First-principles data

[GGA-PBEsol] AlScO3 (space group No. 60): V/N = 12.1 Å^3/atom [measured: AlScO3 (Pnma): volume = 9.30 Å³/atom (283 K, diffraction)]
[r²SCAN] Ga3GeO6 (space group No. 8): V/N = 10.9 Å^3/atom
[r²SCAN+D4] LiSe (space group No. 194): V/N = 19.2 Å^3/atom
[r²SCAN] fluorite-type SnO2 (space group Fm-3m): V/N = 10.8 Å^3/atom [measured: SnO2 (P42/mnm): volume = 11.91 Å³/atom (diffraction)]